Simulation summary

CoMoSi2 (P4/mmm) / DFT-PBE / N(E) within ~0.2 eV of EF: 0.732 states/eV per atom / mean Fermi speed: 3.861 10⁵ m/s
titanium aluminide (P-6m2) / AM05 / N(E) within ~0.2 eV of EF: 1.253 states/eV per atom / mean Fermi speed: 2.976 10⁵ m/s / maximum spin magnetic moment on a single atom: 0.000 μ_B / ΔE relative to the CuPt-type structure: -63.90 meV per atom
MoPt2-type VNi2, -1% uniaxial strain along [010] / optB88-vdW / N(E) within ~0.2 eV of EF: 0.856 states/eV per atom / mean Fermi speed: 3.498 10⁵ m/s
Mn2PCl (R-3m) / DFT-PBE (remark: not the ground state) / N(E) within ~0.2 eV of EF: 0.576 states/eV per atom / mean Fermi speed: 2.762 10⁵ m/s / near-EF spin polarization: -15.17 % / maximum spin magnetic moment on a single atom: 2.820 μ_B
LiMgH2 (P4/mmm), at 10 GPa / DFT-PBEsol / N(E) within ~0.2 eV of EF: 0.200 states/eV per atom / mean Fermi speed: 6.669 10⁵ m/s
diamond cubic tin / revTPSS / N(E) within ~0.2 eV of EF: 0.060 states/eV per atom
rock-salt ZrN (Fm-3m), +3% biaxial strain in the (001) plane, other dimensions held / RPBE / N(E) within ~0.2 eV of EF: 0.370 states/eV per atom / mean Fermi speed: 9.242 10⁵ m/s / ΔE vs. the undeformed cell: 37.68 meV per atom / average in-plane stress (σxx + σyy)/2 (tensile > 0): 14.89 GPa
AgZn (R-3m) / DFT-PBE / N(E) within ~0.2 eV of EF: 0.281 states/eV per atom
Ba2TiMoS6 (P-3m1) / DFT-PBEsol / N(E) within ~0.2 eV of EF: 0.443 states/eV per atom
TiW (P21/m), +1.5% biaxial strain in the (001) plane / LDA (VWN) / N(E) within ~0.2 eV of EF: 1.178 states/eV per atom / mean Fermi speed: 3.313 10⁵ m/s
TiHfCN (R-3m), +2% uniaxial strain along [11-20] / DFT-PBEsol / N(E) within ~0.2 eV of EF: 0.320 states/eV per atom / ΔE vs. the undeformed cell: 5.895 meV per atom / stress along the uniaxial loading direction (positive for tension): 8.704 GPa
IrPt2NiSi4 (Pm), +1% biaxial strain in the (010) plane / DFT-PBE / N(E) within ~0.2 eV of EF: 0.245 states/eV per atom
ZrMoPd6 (Pmm2) / DFT-PBE / N(E) within ~0.2 eV of EF: 0.701 states/eV per atom
Ca2FeMoBi4 (P-4m2), at 6 GPa / DFT-PBE / N(E) within ~0.2 eV of EF: 0.578 states/eV per atom / near-EF spin polarization: -14.95 % / maximum spin magnetic moment on a single atom: 2.369 μ_B
PbSb (P6/mmm) / DFT-PBEsol / N(E) within ~0.2 eV of EF: 0.562 states/eV per atom / mean Fermi speed: 13.09 10⁵ m/s
KNi2Se2 (I4/mmm) / DFT-r2SCAN / N(E) within ~0.2 eV of EF: 1.117 states/eV per atom
CaF2-type cobalt disilicide / optB88-vdW / N(E) within ~0.2 eV of EF: 0.354 states/eV per atom / mean Fermi speed: 7.307 10⁵ m/s / GH: 59.39 GPa / VRH-averaged elastic modulus E: 158.9 GPa / C11: 217.6 GPa / C12: 136.8 GPa [measured: Young's modulus = 160 GPa, C11 = 225 GPa (single crystal, 298 K, ultrasonic), C12 = 138 GPa (single crystal, 298 K, ultrasonic)]
CoCuSn2 (P-3m1) / MS2 / N(E) within ~0.2 eV of EF: 0.564 states/eV per atom / mean Fermi speed: 6.147 10⁵ m/s
AgCuAl2 (P-6m2) / BLYP / N(E) within ~0.2 eV of EF: 0.253 states/eV per atom
RuNiGe4 (R-3m), +2% uniaxial strain along [11-20] / DFT-r2SCAN / N(E) within ~0.2 eV of EF: 0.435 states/eV per atom
ZrVS4, two-dimensional (2D) nanosheet / DFT-PBE / N(E) within ~0.2 eV of EF: 0.498 states/eV per atom / near-EF spin polarization: 80.44 % / maximum spin magnetic moment on a single atom: 0.910 μ_B
RhCu (Cmmm) / r²SCAN+rVV10 / N(E) within ~0.2 eV of EF: 1.207 states/eV per atom / mean Fermi speed: 3.640 10⁵ m/s
A15 Cr3Ge / DFT-PBEsol / N(E) within ~0.2 eV of EF: 0.786 states/eV per atom
TiCo2Al (P4/mmm), -4.5% uniaxial strain along [001] / DFT-PBEsol / N(E) within ~0.2 eV of EF: 0.708 states/eV per atom / mean Fermi speed: 2.755 10⁵ m/s / near-EF spin polarization: -1.36 % / maximum spin magnetic moment on a single atom: 0.330 μ_B / ΔE vs. the undeformed cell: 16.31 meV per atom / stress along the uniaxial loading direction (positive for tension): -10.24 GPa [measured: unstrained TiCo2Al (Fm-3m): ordered moment = 0.35 μB (for Co)]
HgPbSe2 (P4mm), at 2 GPa / r²SCAN+rVV10 (remark: doubtful) / N(E) within ~0.2 eV of EF: 0.277 states/eV per atom / mean Fermi speed: 7.105 10⁵ m/s
NiPtTe2 (P-3m1), on the lattice of PdPtTe2 / DFT-PBE / N(E) within ~0.2 eV of EF: 0.681 states/eV per atom / mean Fermi speed: 4.693 10⁵ m/s
Zn4P2S (P4/mmm) / PBE+D3 (remark: doubtful) / N(E) within ~0.2 eV of EF: 0.285 states/eV per atom
rock-salt scandium mononitride, on the lattice of HfN / vdW-DF-cx / N(E) within ~0.2 eV of EF: 0.024 states/eV per atom
Hf2Nb2CrN5 (I4/mmm), +2.4% biaxial strain in the (001) plane, other dimensions held / DFT-PBEsol / N(E) within ~0.2 eV of EF: 0.438 states/eV per atom / near-EF spin polarization: 3.72 % / maximum spin magnetic moment on a single atom: 2.559 μ_B / average in-plane stress (σxx + σyy)/2 (tensile > 0): 14.52 GPa
NbRu (P4/mmm) / DFT-PBEsol / N(E) within ~0.2 eV of EF: 1.168 states/eV per atom / mean Fermi speed: 4.659 10⁵ m/s / GH: 61.43 GPa / VRH-averaged elastic modulus E: 170.7 GPa / C11: 347.8 GPa / C12: 216.6 GPa
MnBi (P63/mmc), at 3 GPa / DFT-PBEsol / N(E) within ~0.2 eV of EF: 0.552 states/eV per atom / mean Fermi speed: 5.200 10⁵ m/s / near-EF spin polarization: 0.00 % / maximum spin magnetic moment on a single atom: 3.165 μ_B [measured: MnBi (NiAs type, P63/mmc) at ambient pressure: ordered moment = 3.8 μB (powder, for Mn, 293 K, magnetic form factor extrapolated to zero scattering vector, neutron diffraction)]
IrRuSi2 (Pmn21) / DFT (LDA) / N(E) within ~0.2 eV of EF: 0.336 states/eV per atom